crystal, space group, case, method, remark, result, expt.
O1 Sr2 Te1(100), Cmcm, 10.6 Å slab, SevenNet-0+D3(BJ) (machine-learned potential), -, E_surf 0.7 J m-2, -
TiSi3C4, Amm2, "neutral Si vacancy (site 1 of 2), 64-atom cell, from the pure elements", PBEsol, -, energy of formation 4.3 eV, -
BaNiO3, P63mc, "Re substituting for Ni, 1 in 6", PBEsol+U, -, cell spin magnetic moment 3.001 μB; largest local magnetic moment (spin contribution) 1.578 μB, -
Ba2 Lu1 O6 W1, Fm3̄m, -, N12, doubtful: it includes the strain energy of another functional's geometry, ΔEf -2.8 eV per atom, -
ordered Mg₀.₂₅Zn₀.₇₅Se₀.₂₅Te₀.₇₅(010), Cm, 8.5 Å slab, LDA, doubtful: it includes the strain energy of another functional's geometry, E_surf 0.4 J m-2, -
CsCl-type ThSb(110), -, 10.8 Å slab, PBEsol, -, E_surf 0.9 J m-2, -
ordered Sn₀.₅Ge₀.₁Si₀.₄, Cm, "neutral germanium self-interstitial (Geᵢ), 30-atom simulation cell, with respect to the elemental phases", PBEsol, -, energy of formation 2.5 eV, -
Mn1 Ti4 Zr1, C2/m, "zirconium-site tantalum (Ta_Zr), x_Ta = 25%", r2SCAN, -, unit cell dimension a 9.571 Å; b 4.480 Å; unit-cell parameter c 5.512 Å; average nearest-neighbor distance at the 14-coordinate dopant site 2.942 Å; ΔV_atom/V_atom -1.462 %, -
Se7 Ta1 Te1 Zr3, Cm, "freestanding sheet, 1-layer", r2SCAN+rVV10, -, density of states within about 0.2 eV of the Fermi energy 0.330 states/eV per atom, -
ordered Hf₀.₅Zr₀.₅N, P6̄m2, "hafnium-site tungsten (W_Hf), substituted fraction x = 1/9", r2SCAN+D3(BJ), -, density of states within about 0.4 eV of the Fermi energy 0.267 states/eV per atom, -
Au1 La2 O1 P2(110), C2/m, 8.0 Å slab, MS1, -, theoretical electronic band gap 0.5 eV, -
orthorhombic Ba2SiO4, Pnma, -, MACE-MPA-0 (machine-learned potential), -, average volume per atom 17 Å³ per atom, volume 15.84 Å³/atom (diffraction)